Simulation summary

1. InGaNAs (P3m1): r2SCAN ΔH$_{f}$ -0.23 eV/atom
2. ε-GaTe (No. 187), two-dimensional (2D) nanosheet, 1 monolayer: LDA cleavage energy 0.16 J/m^2
3. CaMgSi (No. 187): vdW-DF-C09 calculated band gap 0.00 eV [measured: CaMgSi (Pnma): band gap = 0.26 eV (photoemission)]
4. InGaPAs(11-20) slab (No. 160), 6.2 Å slab: r2SCAN EA 4.64 eV
5. ordered Sc$_{0.5}$Al$_{0.5}$N (No. 166): PBEsol V/N 9.8 Å³ per atom
6. ordered AlP$_{0.25}$As$_{0.75}$ (No. 8): r2SCAN V/N 22.2 Å³ per atom
7. trigonal Te(0001) slab (No. 152), 4.0 Å slab: PBE WF 4.06 eV [measured: Te (P3121): work function = 4.73 eV (approximate, photoelectric threshold)]
8. PtAg$_{3}$Cu$_{4}$ (No. 8): r²SCAN+rVV10 calculated band gap 0.00 eV
9. PbSnSeTe(11-20) slab (No. 160), 4.4 Å slab: PET-OMat-S (machine-learned potential) surface energy γ 0.15 J/m^2
10. FeSi-type CoSi(001) slab, 13.2 Å slab: optB86b-vdW (remark: doubtful: it includes the strain energy of another functional's geometry) surface energy γ 2.26 J/m^2
11. BaMoS$_{3}$(10-10) slab (No. 194), 11.5 Å slab: PBEsol surface energy γ 0.31 J/m^2
12. Al6P3As2Sb (C2): PBEsol a-axis length 12.64 Å, lattice parameter b 5.651 Å, lattice constant c 8.000 Å, volumetric mass density 3.224 g/cm^3, nearest-neighbor distance averaged over all atoms 2.421 Å, lattice angle β of the conventional cell 108.5 deg
13. MoAl$_{12}$(001) slab (No. 204), 7.6 Å slab: PET-OMAD-S (machine-learned potential) surface energy γ 1.25 J/m^2
14. TiAl, film with its surfaces parallel to the (110) planes, t$_{film}$ ≈ 10 Å, surface ∥ parent {100}_cubic, outermost Al → Co: PBE WF 3.70 eV
15. NbMo2 (P-3m1), (0001) surface, 8.4 Å film: PBE surface energy γ 3.09 J/m^2
16. YIrCoSi$_{2}$ (No. 119): PBE electronic DOS in a window of about ±0.4 eV centered on the Fermi energy 0.464 states/eV per atom
17. Pb$_{2}$CGe(10-10) slab (No. 186), 3.6 Å slab: PBE WF 4.15 eV
18. ordered NbS$_{0.5}$Se$_{1.5}$, two-dimensional (2D) nanosheet: HSE03 calculated band gap 0.00 eV
19. tetragonal MgF$_{2}$(110) slab, 13.1 Å slab: PBE0 calculated minimum direct band gap 8.982 eV [measured: bulk MgF2 (P42/mnm): optical gap = 11.8 eV (single crystal, approximate one-photon absorption edge)]
20. MoReSn$_{2}$S$_{8}$ (No. 25), point defect Sb$_{\mathrm{Sn}}$ (site 2 of 2), sublattice concentration 1/4: LDA (remark: doubtful: it includes the strain energy of another functional's geometry) energy of substitution 0.52 eV
21. Na$_{2}$LiGa$_{3}$S$_{3}$Se$_{3}$(10-10) slab (No. 157), 5.6 Å slab: PBE (remark: doubtful: the cells may differ in a second way, such as a distortion that only some of them made, so their differences needn't come from the stated change) nearest-neighbor distance averaged over all atoms 2.419 Å, film thickness (nucleus to nucleus) 5.162 Å, smallest interatomic separation 2.201 Å
22. ordered Rb$_{0.5}$K$_{0.5}$H (No. 166), point defect H$_{\mathrm{i}}^{0}$, 28-atom simulation cell, with respect to the elemental phases: r²SCAN+D3(BJ) (remark: doubtful: it includes the strain energy of another functional's geometry) energy of formation 1.22 eV
23. Ta3NbV2N6 (P3): PET-OMAD-S (machine-learned potential) V/N 10.6 Å³ per atom
24. B20 AuBe(001) slab, 11.6 Å slab: r²SCAN+D3(BJ)-ATM electronic DOS in a window of about ±0.2 eV centered on the Fermi energy 0.197 states/eV per atom